{"formula": "rock-salt HfN", "sg": "Fm-3m", "xc": "GGA-PBEsol", "calculated VBM–CBM gap [eV]": 0.00, "observed": "band gap = 0 eV (a metal, no gap)"}